{"formula": "monoclinic Pb₆S₅Se", "sg": "C2/m, monoclinic", "xc": "DFT (PBE)", "remark": "doubtful", "hole conductivity effective mass (directional harmonic mean) [m0]": 0.110}
{"formula": "monoclinic Ir-Rh compound IrRh₅", "sg": "C2/m, monoclinic", "case": "(100) surface, 6.6 Å thick film", "xc": "DFT (PBE)", "work function φ [eV]": 5.03}
{"formula": "monoclinic HfSnS₄ (hafnium tin sulfide)", "sg": "P2/m, monoclinic", "case": "Sc(Hf) center, (100) biaxial strain ε = +1.5% ({0001} in hexagonal indices), substitution fraction 1/4", "xc": "DFT (r2SCAN)", "remark": "doubtful: it includes the strain energy of another functional's geometry", "substitution energy [eV]": 0.82}
{"formula": "tetragonal AlGaP₂ (aluminum gallium phosphide)", "sg": "P-4m2, tetragonal", "xc": "PET-OMat-S (machine-learned potential)", "highest zone-center phonon frequency of the computed cell [cm-1]": 424.0, "excess enthalpy over a mechanical mixture of F-43m AlP and F-43m GaP [meV per atom]": 1.218}
{"formula": "orthorhombic WMoSi₄ (tungsten molybdenum silicide)", "sg": "Fddd, orthorhombic", "case": "Pb(Mo) center, sublattice concentration 1/4", "xc": "vdW-DF-cx", "electronic DOS in a window of about ±0.4 eV centered on the Fermi energy [states/eV per atom]": 0.333}
{"formula": "rhombohedral Pb₂PF", "sg": "R-3m, rhombohedral", "case": "(11-20) surface, 8.3 Å thick film", "xc": "PET-MAD-S 1.6 (machine-learned potential)", "γ_surf [J/m^2]": 0.34}
{"formula": "hexagonal GaS (gallium sulfide)", "sg": "P-6m2, hexagonal", "case": "atomically thin sheet, 2 monolayers", "xc": "r²SCAN+D3(BJ)", "calculated direct band gap [eV]": 2.787, "experimental value": "bulk GaS (P63/mmc): smallest direct gap 2.92 eV (modulated reflectance at room temperature)"}
{"formula": "tetragonal Fe-Ni compound Fe₄Ni", "sg": "I4/m, tetragonal", "case": "(110) surface, 8.8 Å thick film", "xc": "DFT (PBEsol)", "net spin moment [μB/atom]": 2.32}
{"formula": "WTe2", "case": "sheet", "xc": "DFT (PBE)", "electron affinity χ [eV]": 3.48}
{"formula": "HfSe₂ (hafnium selenide)", "case": "atomically thin sheet, in-plane strain εxx = εyy = -0.8%", "xc": "DFT (LDA)", "valence band maximum below the vacuum level [eV]": 5.70}
{"formula": "orthorhombic GaAl₄P₃As₂", "sg": "Imm2, orthorhombic", "case": "(100) surface, 7.9 Å thick film", "xc": "revPBE", "electron affinity χ [eV]": 4.08}
{"formula": "rhombohedral SrCa₃O₄ (strontium calcium oxide)", "sg": "R-3m, rhombohedral", "case": "(11-20) surface, 8.6 Å thick film", "xc": "DFT (PBEsol)", "electron affinity χ [eV]": 1.44}
{"formula": "rhombohedral MgCdSn₂O₆ (magnesium cadmium tin oxide)", "sg": "R3, rhombohedral", "case": "V(Cd) (q = 0) center, supercell size: 40 atoms", "xc": "DFT (PBEsol)", "average outward relaxation of the first-neighbor shell around the defect [Å]": 0.079, "greatest distance moved by any host atom [Å]": 0.171}
{"formula": "CuPt-ordered In₂AsSb", "case": "(11-20) surface, 6.7 Å thick film", "xc": "DFT (PBE)", "valence band maximum below the vacuum level [eV]": 4.61}
{"formula": "MgO", "sg": "Fm-3m", "xc": "DFT (PBEsol)", "calculated band gap [eV]": 4.95, "experimental value": "band gap 7.8 eV (rock-salt, approximate)"}
{"formula": "rhombohedral CsPt₂Se₃ (cesium platinum selenide)", "sg": "R-3m, rhombohedral", "xc": "PET-MAD-S 1.6 (machine-learned potential)", "E_form [eV/atom]": -0.78}
{"formula": "orthorhombic Mg₂ZnO₃ (magnesium zinc oxide)", "sg": "Pmmm, orthorhombic", "case": "Mg(Zn) (q = 0) center, supercell size: 48 atoms", "xc": "DFT (PBEsol)", "average outward relaxation of the first-neighbor shell around the defect [Å]": -0.025, "greatest distance moved by any host atom [Å]": 0.027}
{"formula": "Pt-Ni compound PtNi₂", "case": "film with its surfaces parallel to the (001) planes, approximately 12 Å thick, {110} in cubic notation, with palladium replacing the outermost nickel", "xc": "DFT (LDA)", "net spin moment [μB/atom]": 0.42}
{"formula": "hexagonal Co-Ga compound Co₃Ga", "sg": "P6₃/mmc, hexagonal", "case": "Li(Ga) center, sublattice concentration 1/6", "xc": "DFT (PBEsol)", "substitution energy [eV]": 1.36}
{"formula": "rhombohedral NaLiNb₂O₆ (sodium lithium niobium oxide)", "sg": "R3, rhombohedral", "case": "V(Li) (q = 0) center, supercell size: 40 atoms", "xc": "DFT (PBE)", "calculated widest gap in the density of states around EF [eV]": 2.856, "calculated gap between the highest occupied and lowest unoccupied levels [eV]": 0.000}
{"formula": "monoclinic Ta₂NbVO₁₀ (tantalum niobium vanadium oxide)", "sg": "Pm, monoclinic", "xc": "AM05", "remark": "doubtful: it includes the strain energy of another functional's geometry", "excess enthalpy over a mechanical mixture of Pm Ta₃NbO₁₀ and Pm NbV₃O₁₀ [meV per atom]": 10.80}
{"formula": "LiAlS2", "sg": "P3m1", "xc": "HSE03", "calculated band gap [eV]": 2.36}
{"formula": "α-Si₃N₄", "sg": "P31c, trigonal", "case": "S(N) center (site 4 of 4), sublattice concentration 1/16", "xc": "PET-OMat-S (machine-learned potential)", "substitution energy [eV]": 3.11}
{"formula": "ZrSiO4", "sg": "I41/amd", "xc": "PBE0@PBE", "calculated direct band gap [eV]": 7.975}